Crystal; Space group; System; Method; Remark; Result; experiment
orthorhombic Pd₃CuAgSb; #47; superlattice with 1/1 periodicity; r2SCAN meta-GGA; -; density of states within about 0.4 eV of the Fermi level 0.379 states/eV per atom; -
trigonal MgYCuAs₂; #156; -; PET-OMAD-S (machine-learned potential); -; "elastic constant C44 35.73 GPa; highest zone-centre vibration of the computed cell 317.8 cm⁻¹; Poisson's ratio (Hill average) 0.269; longitudinal speed of sound in a polycrystal 4.821 km/s; transverse speed of sound in a polycrystal 2.709 km/s; elastic Debye temperature 330.4 K"; -
cubic Ti₃Pt; #221; -; HSE12s; -; density of states within about 0.4 eV of the Fermi level 0.862 states/eV per atom; -
tetragonal FeCo₄ZnGa₂; #123; -; SevenNet-l3i5 (machine-learned potential); -; "elastic constant C44 102.7 GPa; highest zone-centre vibration of the computed cell 281.1 cm⁻¹; Poisson's ratio (Hill average) 0.365; longitudinal speed of sound in a polycrystal 5.348 km/s; transverse speed of sound in a polycrystal 2.467 km/s; elastic Debye temperature 362.8 K"; -
hexagonal HfNbCS; #187; -; mBEEF; -; volume 14.0 Å³/atom; -
Y2CS; R3m; -; HSE06 hybrid DFT; -; "lattice constant a 3.666 Å; lattice constant c 19.54 Å; density 4.861 g/cm³; mean distance to the nearest neighbour 2.587 Å; mean distance from S to its 6 nearest neighbours 2.851 Å"; -
Mn2Ga2Se5; -; sheet, two layers, turned 180°, Se over a deeper Se; HSE06 hybrid DFT; -; largest spin moment on one atom 4.596 μB; -
SrFeO2; Cmcm; -; DFT (PBEsol); -; calculated band gap 0.00 eV; -
full-Heusler TiCo₂Sn; -; -; WC; -; "density of states within about 0.4 eV of the Fermi level 0.587 states/eV per atom; spin polarisation near the Fermi level -3.70 %; largest spin moment on one atom 0.940 μB"; ordered moment = 1.03 μB (for Co, Moment per Co)
Sr2Zn2In4SnPb; P4mm; 2 + 2 superlattice; GAM; doubtful: the k-mesh, or the interpolation on it, may be too coarse; density of states within about 0.4 eV of the Fermi level 0.342 states/eV per atom; -
Cu5Pt5InPb; Pmm2; 2 + 2 superlattice; DFT (PBEsol); -; calculated band gap 0.00 eV; -
AlB2-type tungsten diboride; -; -; rSCAN; doubtful: it includes the strain energy of another functional's geometry; formation energy -0.07 eV/atom; -
AgGa3AsPSe2; Pmm2; 3 + 3 superlattice; HSE06 hybrid DFT; -; "density 5.181 g/cm³; mean distance to the nearest neighbour 2.439 Å; lattice constant a 3.950 Å; lattice constant b 11.85 Å; lattice constant c 11.94 Å; mean distance from As to its 4 nearest neighbours 2.440 Å"; -
tetragonal Sc₂Ag₂Cu₂InGa; #115; superlattice with 2/2 periodicity; HSE06 hybrid DFT; -; density of states within about 0.4 eV of the Fermi level 0.282 states/eV per atom; -
tetragonal calcium peroxide; #139; -; OFR2; -; electron effective mass 1.38 m_e; -
hexagonal vanadium diboride; -; -; r2SCAN meta-GGA; -; formation energy -0.78 eV/atom; formation enthalpy = -203.76 kJ/mol (298 K)
Zn2In2As2SeS; Pm; 1 + 1 superlattice; EV93; -; electron effective mass 0.09 m_e; -
TiSeHBr; R3m; -; PET-OMAD-S+D3(BJ) (machine-learned potential); -; formation energy -1.06 eV/atom; -
tetragonal Ta₂Co; #140; -; DFT-LDA; -; density of states within about 0.4 eV of the Fermi level 0.941 states/eV per atom; -
orthorhombic PdSn₄; #68; -; mBEEF; doubtful: it includes the strain energy of another functional's geometry; formation energy -0.25 eV/atom; formation enthalpy = -135 kJ/mol
monoclinic Rb₂SrCaAsP; #6; superlattice with 2/2 periodicity; r2SCAN meta-GGA; -; "density 3.082 g/cm³; mean distance to the nearest neighbour 3.131 Å; lattice constant a 7.886 Å; lattice constant b 5.257 Å; lattice constant c 10.51 Å; β of the conventional cell 90.11 °"; -
Ge2SnPbC2; Imm2; 1 + 1 superlattice; DFT (PBEsol); doubtful: the cells may differ in a second way, such as a distortion that only some of them made, so their differences needn't come from the stated change; volume 20.1 Å³/atom; -
orthorhombic BaAu₂AlGa; #25; superlattice with 1/1 periodicity; MACE-MPA-0 (machine-learned potential); -; "shear modulus (Hill average) 24.17 GPa; Young's modulus (Hill average) 63.72 GPa; highest zone-centre vibration of the computed cell 231.8 cm⁻¹; Poisson's ratio (Hill average) 0.318; longitudinal speed of sound in a polycrystal 3.194 km/s; transverse speed of sound in a polycrystal 1.649 km/s"; -
monoclinic Hf₂V₄AsP; #12; superlattice with 2/2 periodicity; PET-MAD-S 1.6 (machine-learned potential); -; bulk modulus 160 GPa; -